Simulation summary

Al4AsP3 in P-43m by PBEsol → volume per atom 21.0 Å³ per atom
ZrSiTe in P4/nmm by SevenNet-l3i5+D3(BJ) (machine-learned potential) (remark: doubtful: it relaxed to a cell whose proportions differ from the given one's by over 8%) → volume per atom 20.3 Å³ per atom [expt.: volume = 21.58 Å³/atom (diffraction)]
NbSe2 in P63/mmc by PBE+D3(BJ) → volume per atom 21.3 Å³ per atom [expt.: volume = 21.44 Å³/atom (diffraction)]
Ge3Hf2SiN8 in C2 by LDA → volume per atom 11.0 Å³ per atom
ordered Sn0.5Si0.5O2 in Cmmm by WC → volume per atom 10.2 Å³ per atom
Al3Cu2 in R-3m by PBE → volume per atom 14.4 Å³ per atom
ordered Ga0.75Al0.25P0.75Sb0.25 in Cm by PET-OMAD-S (machine-learned potential) → volume per atom 22.1 Å³ per atom
ordered Sc0.75In0.25N in Pm-3m by PBE → volume per atom 11.9 Å³ per atom
Cs2SiF6 in Fm-3m by PBEsol → volume per atom 19.2 Å³ per atom [expt.: volume = 19.52 Å³/atom (diffraction)]
ZnMnCdMg3O6 in Cm by PET-OMat-S (machine-learned potential) → volume per atom 13.3 Å³ per atom
θ-Al2O3 by SevenNet-l3i5 (machine-learned potential) → volume per atom 9.6 Å³ per atom [expt.: volume = 9.37 Å³/atom (diffraction)]
Be2CaAs2 in P-3m1 by PBEsol → volume per atom 17.4 Å³ per atom
Ti2V2CN in C2/m by PBEsol → volume per atom 11.5 Å³ per atom
ordered Hf0.5Zr1.5CN in C2 by PBE → volume per atom 12.5 Å³ per atom
ordered Hg0.5Zn0.5Te in P3m1 by Stillinger-Weber (force field) → volume per atom 30.9 Å³ per atom
ReCrCa2O6 in Fm-3m by PET-OMat-S (machine-learned potential) → volume per atom 11.9 Å³ per atom
ordered TiPtSi0.75Ge0.25 in P-43m by MACE-MPA-0 (machine-learned potential) → volume per atom 17.3 Å³ per atom
RhCo in R-3m by PET-OMat-S (machine-learned potential) → volume per atom 12.7 Å³ per atom
In2GaAl3P5N in P31m by PBE → volume per atom 20.3 Å³ per atom
SnTiZrSe6 in Cm by r²SCAN+rVV10 → volume per atom 25.0 Å³ per atom
Ti2NbVSi8 in C222 by PBEsol → volume per atom 13.6 Å³ per atom
ZnCdGeO4 in Pmma by PBEsol → volume per atom 11.8 Å³ per atom
RuCo2NiSi8 in Pmmm by PET-OMat-S (machine-learned potential) → volume per atom 13.6 Å³ per atom
K6Cl5Br in P2/m by MACE-MPA-0 (machine-learned potential) → volume per atom 33.5 Å³ per atom